First-principles data

Q: What does r2SCAN+U give for Mn3Nb2O10 (P42/mnm)?
A: The volume per atom is 10.8 Å³/atom.

In the lab, MnBi (P63/mmc) shows a volume of 24.50 Å³/atom (diffraction).
Task: estimate the r2SCAN result for low-temperature phase manganese bismuthide.
Answer: volume per atom 24.3 Å³/atom

Q: What does r2SCAN give for Mn₂O(PO₄) (C2/c)?
A: The volume per atom is 11.4 Å³/atom.

Task: estimate the r2SCAN result for Fe₆Al₉Ge (P4/nmm).
Answer: volume per atom 12.5 Å³/atom

Q: What does r2SCAN give for Sr3O2(SO4) (P-1)?
A: The volume per atom is 14.7 Å³/atom.

Task: estimate the r2SCAN result for Nb7Fe8Sb8 (F-43m).
Answer: volume per atom 18.2 Å³/atom

Task: estimate the HSE06 result for Mn₃SiO₈ (C2/m).
Answer: volume per atom 8.8 Å³/atom

Task: estimate the r2SCAN result for La₃AgO₅ (Pbca).
Answer: volume per atom 18.9 Å³/atom